Calculated properties

In experiments on MnS2 (hauerite, Pa-3), the formation enthalpy is -223.8 kJ/mol (298 K). Calculations on MnS₂ in Pa-3 with r2SCAN (remark: doubtful: it includes the strain energy of another functional's geometry) yield an E_f of -0.51 eV/atom.
With MACE-MPA-0 (machine-learned potential), we obtain for Hf₃SnO₈ in P-1 an E_f of -3.22 eV/atom.
Calculations on HfTa₅N₆ in P-6m2 with MACE-MPA-0 (machine-learned potential) yield a mean atomic volume of 10.9 Å³ per atom.
Experiment gives unstrained CuS (P63/mmc) a volume of 17.04 Å³/atom (diffraction). With PBE, we obtain for CuS in P42/mmc (-0.5% uniaxial strain along [110]) a mean atomic volume of 18.4 Å³ per atom.
With EDIP (force field), we obtain for 39R-SiC (-3% (11-20) biaxial strain) an elastic strain energy of 28.86 meV/atom and an average of the two in-plane principal stresses (tension taken as positive) of -14.97 GPa.
Calculations on Si2As3PO14 in P1 (-1% biaxial strain in the (001) plane) with PBEsol yield a hole effective mass m_h* harmonically averaged over directions of 2.429 m0, an elastic strain energy of 2.237 meV/atom and an average of the two in-plane principal stresses (tension taken as positive) of -3.083 GPa.
With HSE06, we obtain for an atomically thin sheet of BiSbTe₃ (remark: doubtful) an EA of 4.17 eV.
Calculations on Al₂PAs in P-4m2 (uniaxial [110] strain of +1%) with MACE-MPA-0 (machine-learned potential) yield an elastic strain energy of 0.484 meV/atom and a uniaxial tensile stress (negative in compression) of 0.715 GPa.